PET-OMAD-S (machine-learned potential) gives YPd2Sn [Fm-3m] (at 2.5 GPa) a volume of 18.3 Å³ per atom. As measured, YPd2Sn (Fm-3m) at ambient pressure has a volume of 18.81 Å³/atom (diffraction).
rev-vdW-DF2 predicts that monoclinic PtPdTe$_3$Se [Cm] has a volume of 24.6 Å³ per atom.
SevenNet-l3i5 (machine-learned potential) gives rhombohedral ordered HgS$_{0.2}$Se$_{0.2}$Te$_{0.6}$ [R3m] (-2% axial strain in the [0001] direction) a volume of 33.5 Å³ per atom.
PET-OMat-S (machine-learned potential) gives orthorhombic Ca$_2$P [Pnnm] a volume of 31.9 Å³ per atom.